Computed values

We ran rSCAN on MoIrCu4 (F-43m) (remark: doubtful: it includes the strain energy of another functional's geometry) and found that its formation energy per atom is 0.1 eV atom⁻¹.

We ran PBEsol on In3AlP2Sb2 (Amm2) and found that its bulk modulus is 56 GPa.

When tetragonal In₉CeCa₂ (I4/mmm, No. 139) is calculated with PBEsol, the net magnetic moment μ is 0.1 μB per atom.

When tetragonal MnScGe (I4/mmm, No. 139) is calculated with PBEsol+DMFT, the maximum PM-phase persistent d-shell moment is 3.309 μ_B and the max. instantaneous d moment is 3.523 μ_B.

When orthorhombic Co₂FeB (Pnma, No. 62) is calculated with PBEsol+DMFT, the maximum PM-phase persistent d-shell moment is 1.558 μ_B, the max. instantaneous d moment is 2.230 μ_B and the quasiparticle mass enhancement factor m*/mb is 2.462.

When tetragonal RuAg₂Co₂ (I4mm, No. 107) is calculated with PBEsol, the net magnetic moment μ is 0.5 μB per atom.

We ran HSE06+D3(BJ) on monoclinic C₂I₄O₂Pt₂ (C2/c, No. 15) and found that its V/N is 28 Å3/atom.

We ran PBEsol on Pt2Cu3Au3 (P2/m) (P2/m order with 67% unlike pairs) and found that its formation energy per atom is -0.1 eV atom⁻¹.

We ran r²SCAN on cubic InCuIrTi (F-43m, No. 216) (same cell size and shape as ZrIrCuIn) and found that its computed energy band gap is 0.0 eV.

When cubic Ni₃Ti (Fm-3m, No. 225) is calculated with PBEsol (remark: doubtful: the cell is unstable against strain in DFT), the elastic constant C11 is 121.0 GPa, the elastic constant C12 is 245.9 GPa and the elastic constant C44 is 124.8 GPa.

When orthorhombic FeB (Cmcm, No. 63) (under uniaxial strain of +1% in the [010] direction) is calculated with TPSS (remark: doubtful), the E_strained − E_unstrained is 0.842 meV per atom and the axial stress under uniaxial loading (tensile positive) is 3.662 GPa.

We ran evGW0@PBEsol on HfSn2PtS8 (P3m1) (+2.4% biaxial strain in the (0001) plane) and found that its computed energy band gap is 1.3 eV.

When rhombohedral GaAl (R-3m, No. 166) is calculated with r²SCAN, the electronic density of states near the Fermi level (within about 0.2 eV) is 0.367 states/eV per atom and the average vF is 15.15 10⁵ m/s.

We ran r²SCAN on NbPbAs (P4/nmm) and found that its calculated density is 9.710 g cm⁻³, its mean nearest-neighbour (NN) spacing is 2.720 Å, its a-axis length is 3.953 Å, its cell length c is 8.207 Å and its average distance from the Pb site to its 8 nearest neighbors is 2.930 Å.

When La2Co17 (R-3m) is calculated with HSE12s, the electronic density of states near the Fermi level (within about 0.4 eV) is 0.293 states/eV per atom, the electron spin polarization in an energy window around EF is -32.19 % and the largest atomic spin magnetic moment is 2.227 μ_B.

We ran vdW-DF2 on orthorhombic AlFe₂Ge (Fmm2, No. 42) and found that its electronic density of states near the Fermi level (within about 0.4 eV) is 0.888 states/eV per atom and its largest atomic spin magnetic moment is 0.000 μ_B.

When NaMg2AlSe4 (I-42m) is calculated with r²SCAN, the bulk modulus is 43 GPa.

When antiperovskite Co₄N (under uniaxial strain of +1% in the [001] direction) is calculated with SCAN, the electronic density of states near the Fermi level (within about 0.2 eV) is 0.960 states/eV per atom, the electron spin polarization in an energy window around EF is -78.04 % and the largest atomic spin magnetic moment is 2.053 μ_B. Experimentally, Co4N (Pm-3m) has an ordered moment of 1.75 μB (film, for Co, 17 K, polarised neutron reflectivity at 0.5 T).

We ran PBEsol on orthorhombic MnIr₅Ti₂ (Amm2, No. 38) and found that its formation energy per atom is -0.6 eV atom⁻¹.

When Ba4SnF10 (I4/m) is calculated with PET-MAD-S 1.6 (machine-learned potential), the minimum optical phonon frequency ω_min at the Γ point (imaginary modes negative) is -72.51 cm⁻¹.

When orthorhombic In₂Fe₃Si₄ (Cmcm, No. 63) is calculated with HSE06, the electronic density of states near the Fermi level (within about 0.4 eV) is 0.163 states/eV per atom.

When C14H22CuN4 (P-1) (at 1 GPa) is calculated with rVV10 (remark: doubtful: the cell isn't fully relaxed; without LO-TO splitting), the highest-frequency Γ mode without LO–TO splitting is 3411 cm⁻¹.

When monoclinic Sn₂NbSe₂S₄ (C2/m, No. 12) (-0.75% (001) biaxial strain) is calculated with r2SCAN+D3(BJ), the V/N is 23 Å3/atom.

We ran rev-vdW-DF2 on orthorhombic AlInSe₃ (Cmc2₁, No. 36) (-1.5% (010) biaxial strain) and found that its V/N is 26 Å3/atom.